DFT results

When GdAgO2 (gadolinium silver oxide) [R-3m, rhombohedral] is calculated with PBEsol+U+SOC, the net magnetic moment is 1.74 μB per atom. When Heusler Fe2GaTi (under biaxial strain of +0.75% in the (001) plane) is calculated with DFT-PBEsol, the net magnetic moment is 0.22 μB per atom. When Ba2NbMoO6 (barium niobium molybdenum oxide) [Fm-3m, cubic] (P = 20 GPa) is calculated with MS-PBEl (remark: not the ground state), the net magnetic moment is 0.04 μB per atom. When MnNa2O8P2Pb [P-3m1, trigonal] is calculated with r²SCAN50, the net magnetic moment is 0.36 μB per atom. When PrCoC2 (praseodymium cobalt carbide) [Cc, monoclinic] is calculated with DFT-PBEsol, the net magnetic moment is 0.47 μB per atom. We ran rVV10 on TiMoReS6 [P3m1] and found that its net magnetic moment is 0.06 μB per atom. When RhCo3 [P-6m2] is calculated with MVS, the net magnetic moment is 1.55 μB per atom. We ran WC on MnGaGe (manganese gallium germanide) [P4/nmm, tetragonal] (under biaxial strain of +3.6% in the (001) plane) and found that its net magnetic moment is 0.52 μB per atom. Experiment gives unstrained MnGaGe (P4/nmm) a saturation moment per atom of 0.5533 μB (4.2 K, saturation magnetization). When Fe3Co3PdNi5 intermetallic [Pmm2, orthorhombic] (P = 4 GPa) is calculated with DFT-PBEsol, the net magnetic moment is 1.38 μB per atom. We ran DFT-PBEsol on CsLiIrCl6 (cesium lithium iridium chloride) [P312, trigonal] and found that its net magnetic moment is 0.11 μB per atom. When IrCo3Ni intermetallic [Imm2, orthorhombic] (under biaxial strain of -1% in the (010) plane) is calculated with rVV10, the net magnetic moment is 0.00 μB per atom. We ran DFT (LDA) on MnCoPt2Ni2 intermetallic [P2/m, monoclinic] and found that its net magnetic moment is 0.97 μB per atom. We ran DFT-PBEsol on MnPt3Ni4 [P4/mmm] (-1% biaxial strain in the (001) plane) (remark: not the ground state) and found that its net magnetic moment is 0.84 μB per atom. We ran DFT-HSE06 on LaO8RuSr3Zn [Amm2, orthorhombic] (+1.6% equibiaxial strain in (100), other strain components zero) and found that its net magnetic moment is 0.21 μB per atom. When Ti2Cu3 intermetallic [I4/mmm, tetragonal] (under biaxial strain of +0.5% in the (001) plane) is calculated with DFT-HSE06 (remark: doubtful: the k-mesh, or the interpolation on it, may be too coarse), the net magnetic moment is 0.30 μB per atom. We ran DFT-HSE06 on 2H-CrCuO2 (magnetic moments in a 90° spiral) and found that its net magnetic moment is 0.00 μB per atom. When MgCo6GaC2 [Fm-3m] (spins ferromagnetic) is calculated with r²SCAN-L, the net magnetic moment is 0.14 μB per atom. We ran DFT-r2SCAN on MnCo7 [Fm-3m] (+0.5% biaxial strain in the (110) plane) and found that its net magnetic moment is 1.93 μB per atom. We ran DFT-r2SCAN on ScHfCoZn intermetallic [P4mm, tetragonal] and found that its net magnetic moment is 0.18 μB per atom. When Ir3Fe3Cu2 intermetallic [Cmmm, orthorhombic] is calculated with DFT (LDA), the net magnetic moment is 1.10 μB per atom. When RuCo4Si5 (ruthenium cobalt silicide) [Cmmm, orthorhombic] is calculated with DFT-r2SCAN, the net magnetic moment is 0.35 μB per atom. We ran TPSS on τ-MnAl [P4/mmm] and found that its net magnetic moment is 1.17 μB per atom. When Hf2VS2Se4 [P-3m1] is calculated with r²SCAN+rVV10, the net magnetic moment is 0.12 μB per atom. We ran HISS on Ba2UMnS6 (barium uranium manganese sulfide) [Fm-3m, cubic] (+1.5% strain along [110], no Poisson relaxation) and found that its net magnetic moment is 0.50 μB per atom. We ran optPBE-vdW on CoRh2Pd2 intermetallic [I4/mmm, tetragonal] (with the lattice vectors of CoPt2Pd2) and found that its net magnetic moment is 0.72 μB per atom. When Co5Pd intermetallic [P-3m1, trigonal] is calculated with N12, the net magnetic moment is 1.38 μB per atom. We ran r²SCAN+rVV10 on VCu7 intermetallic [Fm-3m, cubic] and found that its net magnetic moment is 0.38 μB per atom. When Pb2FeTaO6 [P4/mmm] (-3.6% biaxial strain in the (110) plane, other dimensions held) is calculated with OFR2 (remark: not the ground state), the net magnetic moment is 0.27 μB per atom. We ran DFT-PBEsol on MnCo2InN (manganese cobalt indium nitride) [P4/mmm, tetragonal] (under uniaxial strain of +1.6% in the [001] direction) and found that its net magnetic moment is 0.79 μB per atom. When CaNiF5 (calcium nickel fluoride) [Immm, orthorhombic] is calculated with CAM-B3LYP, the net magnetic moment is 0.00 μB per atom. When Fe3GaTl2 intermetallic [P4/mmm, tetragonal] is calculated with DFT-PBEsol (remark: doubtful), the net magnetic moment is 1.08 μB per atom. We ran DFT-PBEsol on PuCo3 [R-3m] (+1.5% biaxial strain in the (0001) plane, other dimensions held) (remark: doubtful) and found that its net magnetic moment is 0.40 μB per atom.